As3 Cs2 Mg4 Na2 Sb1 (#107); r2SCAN; volume: 30.7 Å³ per atom
C1 Si5 (#44); r2SCAN; volume: 16.3 Å³ per atom
Al4GaN5 (Immm); SevenNet-0 (machine-learned potential); volume: 8.5 Å³ per atom
GaSnSb (P-3m1); LDA; volume: 29.7 Å³ per atom
Ru (#63); r2SCAN; volume: 13.5 Å³ per atom [expt.: Ru (P63/mmc): volume 13.57 Å³/atom (diffraction)]
Mo1 O8 Sn1 Y2 (#82); r2SCAN-L; volume: 12.5 Å³ per atom
Hf1 O1 S1 Ti1 (#160); MACE-MPA-0 (machine-learned potential); volume: 13.3 Å³ per atom
In5As2Sb3 (Imm2), -4.5% biaxial strain in the (001) plane; r2SCAN+D4; volume: 30.6 Å³ per atom